Crystal; Symmetry; Theory; Result; experiment
SnHf3O8; No. 2; r2SCAN+rVV10; "density 9.39 g/cm³; energy above competing phases 40 meV/atom; cohesive energy 7.21 eV/atom"; -
rock-salt YbO; -; r2SCAN+rVV10; bulk modulus 139 GPa; bulk modulus 130 GPa (give or take 10, by x-ray diffraction under pressure)
(130) TaZr5Si4 surface; No. 83; DFT-r2SCAN; work function 3.9 eV; -
Al2Ag2TeS3; No. 5; an optimally tuned hybrid with spin-orbit coupling; theoretical band gap 3.2 eV; -
SrRhPtSn2; P4/nmm; DFT-r2SCAN; bulk modulus 100 GPa; -
RuTeSe; No. 198; HSEsol; volume 19 Å³ per atom; -
SnGe4Te4Se; R3m; the study of doping limits (r2SCAN, against HSE06's band edges); "n-type doping limit below the conduction-band bottom 0.67 eV; p-type doping limit above the valence-band top -0.36 eV"; -
Ga15Cu16BiTe16S16; No. 1; r2SCANh; formation energy -0.5 eV per atom; -